First-principles data

According to PET-OMat-S (machine-learned potential), tetragonal SrZrO3 [I4/mcm, No. 140] has a V/N of 14.2 A^3/atom. Measurements on SrZrO3 (Pnma) find a volume of 13.79 Å³/atom (diffraction).
According to SevenNet-l3i5 (machine-learned potential), rocksalt GaP has a V/N of 16.6 A^3/atom. In experiments on GaP (F-43m), the volume is 20.24 Å³/atom (diffraction).
At the DFT (PBEsol) level, rhombohedral YOF [R-3m] (started as R-3m) shows a V/N of 12.8 A^3/atom. In the lab, YOF (R-3m) shows a volume of 13.10 Å³/atom (diffraction).
According to DFT (PBEsol), ScBiAl2O6 [I-42m] has a V/N of 10.0 A^3/atom.